{"compound": "B1 titanium(IV) carbide", "system": "(001)-oriented surface, 12.9 Å film", "method": "DFT-PBEsol", "E_vac − E_F [eV]": 4.60, "measured": "work function = 3.8 eV ((001) face, experiment quoted from Oshima et al.)"}
{"compound": "dihafnium sulfide", "space_group": "P6_3/mmc", "system": "(10-10)-oriented surface, 11.7 Å film", "method": "DFT-PBE", "E_vac − E_F [eV]": 3.93}
{"compound": "Pt5NiSi3", "space_group": "Amm2", "system": "(010)-oriented surface, 5.6 Å film", "method": "DFT-r2SCAN", "E_vac − E_F [eV]": 5.23}
{"compound": "TiAl2", "space_group": "Cmmm", "system": "(100)-oriented surface, 7.8 Å film", "method": "r²SCAN+D3(BJ)-ATM", "E_vac − E_F [eV]": 4.25}